* HfTiZr2S8 (hafnium titanium zirconium sulfide) (C2/m, #12): DFT-PBE calculated Eg (direct) 0.154 eV
* ScBi2FeO6 (scandium bismuth iron oxide) (R3, #146), (0001)-plane biaxial strain: +2%: DFT-PBE highest spin moment of any atom 3.925 μ_B, E_strained − E_unstrained 7.985 meV atom⁻¹, avg. in-plane stress (+ = tension) 4.759 GPa
* GaSe (gallium selenide) (Fm-3m, #225): PET-MAD-S 1.6 (machine-learned potential) (remark: doubtful: it includes the strain energy of another functional's geometry) formation energy -0.39 eV/atom; vs measured: GaSe (phase not stated): formation enthalpy -145 kJ/mol (single crystal, 298.15 K, combustion and synthesis calorimetry)
* Mn-Fe-Ni compound Mn2FeNi3 (Pmmm, #47), -3% axial strain along [100] at fixed cross-section: DFT-PBEsol electronic DOS in a window of about ±0.2 eV centered on the Fermi energy 1.241 states/eV per atom, degree of spin polarisation around EF 24.43 %, highest spin moment of any atom 2.258 μ_B
* CaPbTi2O6 (Amm2): DFT-PBE V/N 13.2 Å^3/atom
* SrFeCO2 (P4/mmm, #123), ε_[001] = -0.75%, uniaxial: DFT-PBE electronic DOS in a window of about ±0.2 eV centered on the Fermi energy 0.327 states/eV per atom, degree of spin polarisation around EF 2.94 %, highest spin moment of any atom 1.984 μ_B, E_strained − E_unstrained 0.702 meV atom⁻¹, uniaxial stress σ (positive in tension) -2.453 GPa
* NaLaSn2O6 (P4/mmm): DFT-PBE (remark: doubtful: it includes the strain energy of another functional's geometry) formation energy -2.07 eV/atom
* Ni2AgInSb (nickel silver indium antimonide) (P3m1, #156): MACE-MPA-0 (machine-learned potential) lowest zone-center optical phonon frequency (negative if imaginary) 77.86 cm⁻¹
* rock-salt SiC (Fm-3m): DFT-PBEsol V/N 8.2 Å^3/atom; vs measured: SiC (R3m): volume 10.33 Å³/atom (diffraction)
* CsBa2AsBr2 (P-6m2), +1.5% biaxial strain in the (0001) plane: DFT-PBEsol E_strained − E_unstrained 2.502 meV atom⁻¹, avg. in-plane stress (+ = tension) 0.688 GPa
* K2BiCPO7 (P21/m, #11), ε_[100] = +3%, uniaxial: optB88-vdW calculated Eg (direct) 4.023 eV
* Zr5TiN6 (zirconium titanium nitride) (Pmmm, #47), -3% biaxial strain parallel to (001), zero out-of-plane strain: DFT-PBEsol electronic DOS in a window of about ±0.4 eV centered on the Fermi energy 0.319 states/eV per atom, E_strained − E_unstrained 45.61 meV atom⁻¹, avg. in-plane stress (+ = tension) -22.67 GPa
* YAuO2 (yttrium gold oxide) (P63/mmc, #194), (0001)-plane biaxial strain: -1.5%: SCAN calculated energy gap 2.86 eV
* TiSiC2 (Cm, #8), (001)-plane biaxial strain: +2.4%: PET-OMat-S (machine-learned potential) V/N 12.2 Å^3/atom
* Ga3PO7 (R3m, #160): DFT-PBE V/N 11.5 Å^3/atom; vs measured: volume 10.98 Å³/atom (293 K, diffraction)
* CaNaO2 (calcium sodium oxide) (P4/mmm, #123): SevenNet-0 (machine-learned potential) elastic constant C44 24.78 GPa, Hill-averaged Poisson ratio 0.297, longitudinal sound speed in the polycrystalline material 6.425 km s⁻¹, polycrystalline shear wave velocity 3.452 km s⁻¹, Debye temperature (elastic) 476.5 K
* FeTe2 (iron telluride) (P63/mmc, #194): DFT-PBE electronic DOS in a window of about ±0.2 eV centered on the Fermi energy 0.709 states/eV per atom, degree of spin polarisation around EF -19.82 %, highest spin moment of any atom 1.850 μ_B
* La2ScAlO6 (lanthanum scandium aluminum oxide) (I4/m, #87): DFT-r2SCAN calculated energy gap 4.00 eV
* ZrTi2N3 (zirconium titanium nitride) (P2/m, #10), ε_[010] = -1.2%, uniaxial: DFT-PBEsol electronic DOS in a window of about ±0.4 eV centered on the Fermi energy 0.397 states/eV per atom, E_strained − E_unstrained 1.993 meV atom⁻¹, uniaxial stress σ (positive in tension) -4.996 GPa
* In2ScN3 (indium scandium nitride) (Cmc21, #36): PET-OMAD-S+D3(BJ) (machine-learned potential) formation energy -0.65 eV/atom
* Ni4SiTi3 (Pm, #6): DFT-PBEsol V/N 12.6 Å^3/atom
* In2GaAl3N6 (indium gallium aluminum nitride) (Cm, #8), (001)-plane biaxial strain: -1.5%: DFT-PBEsol average electron effective mass 0.21 m_e
* hexagonal Gd2O3, (0001)-plane biaxial strain: +0.5%: LDA (VWN) (remark: doubtful: it includes the strain energy of another functional's geometry) E_strained − E_unstrained 2.599 meV atom⁻¹
* ordered AgCl0.5Br0.5 (Amm2, #38): DFT-PBE (remark: doubtful: it relaxed to a cell whose proportions differ from the given one's by over 8%) formation energy -0.39 eV/atom
* ZrMoS4, sheet, +3.6% biaxial strain in its plane: optB88-vdW E_vac − E_VBM 6.32 eV
* cubic SrTiO3, ε_[001] = +0.5%, uniaxial: PBEsol+U E_strained − E_unstrained 0.245 meV atom⁻¹, uniaxial stress σ (positive in tension) 1.541 GPa
* CuAlCr2Se6 (copper aluminum chromium selenide) (R3, #146): DFT-PBEsol a-axis lattice constant 6.237 Å, c-axis length 16.88 Å, density 5.856 g cm⁻³, ⟨dNN⟩ 2.477 Å
* TiTa2CN2 (P-6m2, #187), using the TiW2CN2 cell parameters: DFT (LDA) net magnetization 0.00 μB per atom
* PtNi6Al (P4/mmm): revTPSS (remark: doubtful: it includes the strain energy of another functional's geometry) formation energy -0.23 eV/atom
* ZnRh2O4 (Fd-3m): DFT-r2SCAN V/N 11.1 Å^3/atom; vs measured: volume 11.12 Å³/atom (diffraction)
* Co-Ag-Cu compound CoAgCu6 (P4/mmm, #123), (001)-plane biaxial strain: -3%: EAM (force field) E_strained − E_unstrained 8.106 meV atom⁻¹, avg. in-plane stress (+ = tension) -3.924 GPa
* Sr2ZrTiO6 (strontium zirconium titanium oxide) (Amm2, #38): MACE-MPA-0+D3(BJ) (machine-learned potential) bulk modulus B0 134 GPa